DFT results

| Formula | Space group | System | Method | Result | lab value |
|---|---|---|---|---|---|
| Ge1 Si3 Ti2 V2 | Pm, #6 | uniaxially strained by +1.2% along [100] | r²SCAN | cell parameter a 4.965 Å; unit-cell parameter b 3.632 Å; c lattice constant 6.336 Å; D_calc 5.154 g cm⁻³; average distance from each atom to its closest neighbor 2.466 Å; minimum first-shell coordination distance d_min of Ti 2.514 Å | - |
| O3 Sn1 Zn1 | R32, #155 | under biaxial strain of -1.2% in the (0001) plane | PET-OMAD-S (machine-learned potential) | E_strain 3.225 meV/atom; direction-averaged in-plane stress σ_ip (positive for tension) -3.790 GPa | - |
| Ge1 Hf1 O4 | Pmmm, #47 | P = 5 GPa | GGA-PBEsol | calculated electronic band gap 1.39 eV | - |
| wurtzite GaN | P63mc | -1.5% biaxial strain in the (0001) plane | GGA-PBEsol | mean atomic volume 11.1 A^3/atom | unstrained GaN (P63mc): volume 11.52 Å³/atom (diffraction) |